Computed values

[r2SCANh] L12 TiRh3: lattice constant a = 3.807 Å [expt.: a = 3.823 Å (L1_2)]
[optB86b-vdW] CoSn-type RhPb: lattice constant a = 5.707 Å, lattice constant c = 4.483 Å [expt.: a = 5.678, c = 4.428 Å (diffraction)]
[vdW-DF2] Mn7SiO12 (I4_1/acd, #142): lattice constant a = 9.677 Å, lattice constant c = 19.002 Å [expt.: a = 9.371, c = 18.847 Å (braunite, X-ray diffraction)]
[OFR2] GaMo4S8 (F-43m, #216): lattice constant a = 9.724 Å [expt.: a = 9.74 Å (diffraction)]
[BLYP] vysotskite (PdS) (P4_2/m, #84): lattice constant a = 6.665 Å, lattice constant c = 6.804 Å [expt.: a = 6.44, c = 6.64 Å (PdS type)]
[HSE06+D3] B2 ScPt (Pm-3m): lattice constant a = 3.231 Å [expt.: a = 3.268 Å]
[PBE0] Mg7Si4O14(OH)2 (C2): lattice constant a = 10.205 Å, lattice constant b = 11.601 Å, lattice constant c = 5.667 Å, cell angle β = 126.41 degrees
[r2SCAN+D4] LiMgVO4 (Cmcm): lattice constant a = 5.608 Å, lattice constant b = 8.546 Å, lattice constant c = 6.195 Å [expt.: a = 5.628, b = 8.612, c = 6.238 Å (293 K, diffraction, on the paper's own axes)]